compound & symmetry & case & experimental value & theory & remark & result \\
\hline
tetragonal Cl$_3$HRb$_4$ & P4/mmm, tetragonal & - & - & DFT (PBEsol) & - & lattice constant a 4.564 Å; lattice constant c 12.81 Å; density 2.795 g/cm³; mean distance to the nearest neighbour 3.150 Å; shortest distance between two atoms 3.079 Å \\
monoclinic Se$_4$SnTi & P2$_1$/m, monoclinic & 2D sheet, 1 monolayer & - & PBE+D3(BJ) & - & formation energy -0.60 eV/atom \\
zinc blende AlP & F$\bar{4}$3m, cubic & - & smallest direct gap = 3.6 eV (298 K) & HSE06 hybrid DFT & - & computed smallest direct gap 4.216 eV \\
orthorhombic ordered Sn$_{0.5}$Si$_{0.5}$O$_2$ & Cmmm, orthorhombic & (010) facet, 9.6 Å slab & - & PBE0@PBE & - & ionization potential 8.64 eV \\
trigonal AlCu$_2$GaO$_4$ & P$\bar{3}$m1, trigonal & mercury-on-copper substitution, 1-in-8 replacement & - & PBE+D3 & doubtful & net spin moment of the cell 0.000 μB; largest spin moment on one atom 0.000 μB \\
L10 NiPd & - & - & - & r2SCAN meta-GGA & doubtful: the cell and its end members may not have kept one structure & energy of mixing from Ni and Pd in the Fm-3m structure 26.90 meV/atom \\
trigonal Hf$_2$S$_5$Se$_5$Sn$_3$ & P3m1, trigonal & - & - & PBE+D3(BJ) & - & formation energy -0.89 eV/atom \\
half-Heusler BiPtSc & - & - & - & PW91 & - & volume 23.4 Å³/atom \\
tetragonal CdP$_4$Sb$_2$Zn$_2$ & P$\bar{4}$2m, tetragonal & - & - & r2SCAN meta-GGA & - & volume 24.4 Å³/atom \\
Hf2ZrBC2 & P3m1 & Ta substituting for Zr, 1 in 4 & - & vdW-DF2 & doubtful: it includes the strain energy of another functional's geometry & substitution energy -0.05 eV \\
monoclinic AlAs$_2$Bi$_2$Ga$_3$ & Cm, monoclinic & (010) facet, 6.5 Å slab & - & DFT (PBE) & doubtful: the gap is so narrow that the bands may be crossed or inverted & computed smallest direct gap 0.404 eV \\
trigonal ordered Hg$_{0.5}$Cd$_{0.5}$Se & P3m1, trigonal & (11$\bar{2}$0) facet, 4.4 Å slab & - & DFT (PBE) & - & electron affinity 3.99 eV \\
Ru2CuAl & Pmn21 & (100) surface, 6.5 Å film & - & DFT (PBEsol) & - & work function 4.90 eV \\
Al6P3As2Sb & C2 & - & - & HSE06@PBE & - & computed widest gap near the Fermi level 1.596 eV; computed gap between filled and empty levels 1.596 eV \\
HfSe2 & - & Pt substituting for Hf in a sheet, 1 in 12 & - & SevenNet-0 (machine-learned potential) & - & substitution energy 3.65 eV \\
rhombohedral PTe$_2$Ti$_2$ & R$\bar{3}$m, rhombohedral & - & - & optB88-vdW & - & formation energy -0.95 eV/atom \\
alpha-quartz BeF2 & P3121 & (0001) surface, 8.8 Å film & - & PBE+D3 & - & ionization potential 9.69 eV \\
zircon-type BNbO$_4$ & - & - & volume = 8.81 Å³/atom (diffraction) & MACE-MPA-0 (machine-learned potential) & - & volume 9.2 Å³/atom \\
cubic F$_2$Sr & Fm$\bar{3}$m, cubic & - & - & r2SCAN meta-GGA & - & hole mass (harmonic mean over directions) 2.285 m_e \\
tetragonal O$_6$Sr$_2$TiZr & I4/m, tetragonal & - & - & vdW-DF-cx & doubtful: it includes the strain energy of another functional's geometry & formation energy -3.44 eV/atom \\
rhombohedral BInP$_2$ & R3m, rhombohedral & (11$\bar{2}$0) facet, 3.7 Å slab & - & DFT (PBE) & - & computed smallest direct gap 1.194 eV \\
WMo3Te8 & Pmm2 & neutral Te vacancy (site 3 of 4), 24-atom cell, from the pure elements & - & rVV10 & - & formation energy 2.72 eV \\
alpha-quartz O$_2$Si & P3$_2$21, trigonal & - & a = 4.912, c = 5.404 Å (diffraction), density = 2.65 g/cm³ (β-quartz (low-temperature form, trigonal), 293 K) & DFT (PBEsol) & - & lattice constant a 4.958 Å; lattice constant c 5.453 Å; density 2.578 g/cm³; mean distance to the nearest neighbour 1.621 Å; shortest distance between two atoms 1.621 Å \\
orthorhombic AlAs$_2$Ga$_2$Sb & Imm2, orthorhombic & - & - & DFT (PBEsol) & - & volume 24.9 Å³/atom \\